{"compound": "ScAl3O6", "space_group": "#164", "method": "MACE-MPA-0 (machine-learned potential)", "remark": "without LO-TO splitting", "top optical phonon [cm⁻¹]": 732}
{"compound": "TiNbRu2", "space_group": "#225", "method": "DFT (PBEsol)", "remark": "without LO-TO splitting", "top optical phonon [cm⁻¹]": 216}
{"compound": "ZrO2", "space_group": "P42/nmc", "system": "+3.6% uniaxial strain along [110], other dimensions held", "method": "DFT (PBEsol)", "remark": "without LO-TO splitting", "top optical phonon [cm⁻¹]": 621, "experimental value": "unstrained ZrO2 (tetragonal, P42/nmc): highest zone-centre phonon 648 cm⁻¹ (powder, Raman spectroscopy)"}
{"compound": "LaAuTi2O6", "space_group": "#123", "method": "DFT (PBE)", "remark": "without LO-TO splitting", "top optical phonon [cm⁻¹]": 686}